First-principles data

According to LDA, Ta2Li (space group P21/m) (at 10 GPa) has a density of states within about 0.2 eV of the Fermi energy of 0.811 states/eV per atom.

At the r2SCAN+rVV10 level, hafnium aluminum carbide (Hf2AlC) (space group R-3m, No. 166) shows a density of states within about 0.2 eV of the Fermi energy of 0.249 states/eV per atom and an average electron speed at the Fermi level of 6.421 10⁵ m/s.

According to HSE06, Na4H4TeS3 (space group P1) has a calculated min. direct gap of 2.009 eV.

According to optPBE-vdW, Mg2CdZnO4 (space group P-4m2) (+1% uniaxial strain along [001]) has an atomic volume of 13.4 Å³/atom.

According to AM05, CuAg4NCl2 (space group Immm, No. 71) has a lowest zone-center optical phonon frequency (negative if imaginary) of -33.04 cm^-1.

At the PET-MAD-S 1.6 (machine-learned potential) level, LaTaO4 (space group P2/c) shows a mean κ_lat (T = 300 K) of 5.642 W/(m·K) and a κ_l,avg (300 K, no isotope scattering) of 5.644 W/(m·K).

At the rVV10 level, TlCdFI2 (space group P21/m) (on the lattice of TlCdFBr2) shows a nearest-neighbor distance averaged over all atoms of 2.566 Å and an average first-shell bond length around the I site of 3.005 Å.

At the PBEsol level, VAu intermetallic (space group P4/nmm, No. 129) (remark: without LO-TO splitting) shows a highest-frequency Γ mode without LO–TO splitting of 221 cm^-1.

According to r2SCAN+rVV10, PtAsO2F6 (space group Cmmm, No. 65) has an atomic volume of 12.6 Å³/atom.

According to LAK, tantalum niobium antimonide (Ta2NbSb) (space group Ama2, No. 40) has a density of states within about 0.2 eV of the Fermi energy of 0.395 states/eV per atom.

In the lab, Pt3Cr (Pm-3m) shows a volume of 14.52 Å³/atom (diffraction). At the LDA level, L12 Pt3Cr shows an atomic volume of 14.1 Å³/atom.

According to LDA, HfTi2GeO8 (space group Immm) (remark: doubtful: it includes the strain energy of another functional's geometry) has a ΔH_f of -3.11 eV/atom.

At the LDA level, magnesium beryllium carbide (MgBeC4) (space group Cmmm, No. 65) shows a calculated min. direct gap of 2.623 eV.

At the PET-OMat-S (machine-learned potential) level, Ba4Pd4Te3Se (space group Imm2) (+2% biaxial strain in the (010) plane) shows an atomic volume of 29.8 Å³/atom.

According to r2SCAN, Y3Ni2Cu (space group P4/mmm) has an atomic volume of 19.7 Å³/atom.

At the PET-OMat-S (machine-learned potential) level, YSc2AlN4 (space group Cmmm) shows a ΔH_f of -1.62 eV/atom.